| crystal | space group | case | lab value | method | formation energy [eV per atom] |
|---|---|---|---|---|---|
| kesterite Cu2ZnSnSe4 | - | - | formation enthalpy = -391.91 kJ/mol (298 K, calorimetry from elements) | HSE06 | -0.5 |
| HfAsPS2 | P3m1 | - | - | r2SCAN+rVV10 | -1.0 |
| NiNb2O6 | P-31m | - | - | r2SCAN+U | -2.5 |
| BaZnAlF7 | I4mm | - | - | r2SCAN+rVV10 | -3.4 |
| Ge2RuI6 | C2/m | - | - | r2SCAN+rVV10 | -0.2 |
| U2TaC2 | C2/m | - | - | r²SCAN | -0.4 |
| Ba3TaS5 | P6_3/mcm | - | - | r2SCAN+rVV10 | -1.9 |
| Dy2CoMnO6 | P2_1/m | - | - | r²SCAN | -2.9 |
| GdPt2 | P63/mmc | - | GdPt2 (Fd-3m): formation enthalpy = -299.9 kJ/mol (powder, direct synthesis calorimetry) | r²SCAN | -1.1 |
| MnIr3Si2 | P2_1/m | - | - | r²SCAN | -0.6 |
| TlCl3 | R-3c | - | TlCl3 (C2/m): formation enthalpy = -315.2 kJ/mol (298 K) | r²SCAN | -0.8 |
| GdZn2 | Imma | - | - | r²SCAN | -0.4 |
| Fe5V3O12 | R3 | - | - | r2SCAN+U | -2.0 |
| FeGe2S5 | C2221 | - | - | r²SCAN | -0.4 |
| Y2PtTe3 | P3m1 | - | - | PBE | -1.2 |
| KZnAs | P63/mmc | - | - | r²SCAN | -0.6 |
| SrCaZnN2 | I4mm | - | - | r²SCAN | -0.8 |
| TaTeSe | P63mc | - | - | r2SCAN+D4 | -0.7 |
| Li4AuCl5 | C2/m | - | - | r2SCANh | -1.7 |
| LiAl(CO3)2 | C2/c | - | - | HSE06 | -2.0 |
| Ca4OCl6 | R3m | - | - | PBE | -2.4 |
| TlMo3S3 | P63/m | - | - | r²SCAN | -0.7 |
| RbKGa2H4 | Amm2 | - | - | r²SCAN | -0.3 |
| SrIrIn2 | Cmcm | - | - | r²SCAN | -0.5 |
| CaCo3O4 | Pmn2_1 | - | - | r2SCAN+U | -1.7 |
| MoO3 | Cm | without spin polarization | MoO3 (orthorhombic, Pnma): formation enthalpy = -745.17 kJ/mol (298.15 K, combustion calorimetry) | r2SCAN+U | -1.9 |
| Ni2PdO4 | Cmmm | - | - | r2SCAN+U | -1.0 |
| K3SbS3 | R3m | - | - | r²SCAN | -1.1 |
| TlHgBr3 | Pnma | - | - | r2SCAN+rVV10 | -0.7 |
| SrMg3Pt3Sn2 | Cmcm | - | - | PBE | -0.6 |
| K3OCl | Pnma | - | - | PBE | -1.4 |
| Li2CoH7 | Imm2 | without spin polarization | - | r²SCAN | -0.2 |